First-principles data

compound & symmetry & case & functional & remark & result & experiment \\
\hline
HgReO$_{3}$ & Pm$\bar{3}$m, No. 221 & substitutional gallium impurity at the rhenium site (GaRe), 1/8 substitution & PET-OMAD-S (machine-learned potential) & - & substitution energy -0.7 eV & - \\
Pb2TeS & P4/mmm & (110) surface, 9.4 Å film & r2SCAN & - & electron affinity 3.9 eV & - \\
bridgmanite (MgSiO3) & Pnma & (001) surface, 7.1 Å film & LDA & - & mean distance to the nearest neighbour 1.800 Å; distance between the film's outermost nuclei 6.434 Å; shortest distance between two atoms 1.655 Å & - \\
Ni2Cu5 & C2/m & (100) surface, 12.3 Å film & r2SCAN & - & density of states within about 0.2 eV of the Fermi level 0.571 states/eV per atom & - \\
Al$_{3}$P$_{2}$As & Cm, No. 8 & - & PBE & - & formation energy -0.6 eV/atom & - \\
ordered Ga$_{0.5}$Al$_{0.5}$N & - & thin (100)-oriented layer, ~10 Å thick ({11-20} of the parent hexagonal lattice) & PBE+D3 & - & theoretical smallest direct gap 2.326 eV & - \\
Ga$_{2}$AlP$_{2}$As & P3m1, No. 156 & - & PET-MAD-S 1.6 (machine-learned potential) & - & formation energy -0.6 eV/atom & - \\
In$_{2}$AlP$_{2}$As & P3m1, No. 156 & - & PBE & - & bulk modulus 62 GPa & - \\
LiCuIn$_{2}$Se$_{4}$ & I$\bar{4}$, No. 82 & - & r²SCAN0 & - & theoretical widest gap near the Fermi level 2.269 eV; theoretical gap between filled and empty levels 2.269 eV & LiCuIn2Se4 (alloy, I-42d): band gap = 1.5 eV \\
BiSb$_{5}$Ni$_{6}$ & R32, No. 155 & - & PBEsol & - & density of states within about 0.4 eV of the Fermi level 0.547 states/eV per atom; energy of mixing from BiNi and SbNi in the P63/mmc structure 3.917 meV/atom & - \\
CoRuCu$_{2}$Al$_{8}$ & I4/mmm, No. 139 & - & PET-OMat-S (machine-learned potential) & - & shear modulus (Hill average) 30.86 GPa; Young's modulus (Hill average) 84.08 GPa; highest zone-centre vibration of the computed cell 344.9 cm⁻¹; energy of mixing from RuCuAl4 and CoCuAl4 in the P4/mmm structure 3.972 meV/atom & - \\
CuAlTe2 & I-42d & (110) surface, 10.8 Å film & MS2 & - & electron affinity 4.1 eV & - \\
MnFe$_{2}$ & Fmmm, No. 69 & - & MEAM (force field) & - & volume 12 Å³/atom & - \\
Ag$_{2}$In$_{3}$ & P$\bar{3}$m1, No. 164 & - & PBEsol & - & density of states within about 0.2 eV of the Fermi level 0.395 states/eV per atom & - \\
Al5InAs4Sb2 & C222 & - & PBEsol & - & hole mass (harmonic mean over directions) 0.207 m_e; energy of mixing from In3As2Sb and Al3As2Sb in the I-4m2 structure 8.381 meV/atom & - \\
ScSe & - & thin (001)-oriented layer, roughly 8 angstroms thick & PBE & - & work function 3.0 eV & - \\
AlGa2As3 & P3m1 & (11-20) surface, 8.0 Å film & r2SCAN & - & mean distance to the nearest neighbour 2.433 Å; distance between the film's outermost nuclei 6.509 Å; shortest distance between two atoms 2.419 Å & - \\
wurtzite ZnS & - & - & PBE0@PBE & - & theoretical band gap 4.0 eV & band gap = 3.91 eV (2H, 2 K, gap at Gamma) \\
In$_{2}$Ga$_{2}$AlSbAs$_{4}$ & Cm, No. 8 & - & RPBE+D3 & doubtful: it includes the strain energy of another functional's geometry & energy of mixing from In2Ga2AlSb5 and In2Ga2AlAs5 in the Cm structure 9.442 meV/atom & - \\
fcc Tc & - & (001) face, 15.5 Å slab & PBE+rVV10L & - & work function 4.6 eV & Tc (P63/mmc): work function = 4.58 eV (polycrystal) \\
Li$_{2}$Sn$_{5}$ & P4/mbm, No. 127 & substitutional gold impurity at the lithium site (AuLi), 1/8 substitution & PBE & doubtful: it includes the strain energy of another functional's geometry & substitution energy 0.7 eV & - \\
IrCu & R$\bar{3}$m, No. 166 & - & PBEsol & - & volume 13 Å³/atom & - \\
BiSbSe3 & R3m & sheet, 1 layer & r²SCAN+rVV10 & - & theoretical band gap 0.9 eV & - \\
Sb$_{2}$Te$_{3}$ & R$\bar{3}$m, No. 166 & ultrathin sheet, 2L & LDA & - & ionization energy 4.7 eV & - \\